Calculated properties

crystal; symmetry; method; result; experimental value
BiSbF6; Pm; DFT-HSE06; computed direct gap Eg^dir 5.90 eV; -
SbAsO4; P2_1/m; DFT-HSE06; computed direct gap Eg^dir 4.69 eV; -
KTaN2; Pna2_1; DFT-r2SCAN; computed direct gap Eg^dir 2.93 eV; KTaN2 (Pbca): band gap = 2.5 eV (powder, diffuse reflectance)
Pb2LuSbO6; C2/c; DFT-HSE06; computed direct gap Eg^dir 3.94 eV; -
ThZnAs2; P3m1; DFT-HSE06; "computed direct gap Eg^dir 1.47 eV; calculated density 7.11 g cm⁻³"; -
Ba2MoO5; P4mm; r²SCAN+U; computed direct gap Eg^dir 3.16 eV; -
NaPbF3; P6_3; DFT-HSE06; computed direct gap Eg^dir 6.13 eV; -
MoSb2O6; Pc; DFT-HSE06; computed direct gap Eg^dir 2.65 eV; -
Li4ZnO3; I-4m2; DFT-HSE06; computed direct gap Eg^dir 4.90 eV; -
LiAlF4; I-4; DFT-HSE06; computed direct gap Eg^dir 9.35 eV; -
TeO3; R-3c; r²SCAN+rVV10; computed direct gap Eg^dir 2.06 eV; -
ScOCl; Pmmn; DFT-HSE06; computed direct gap Eg^dir 5.98 eV; -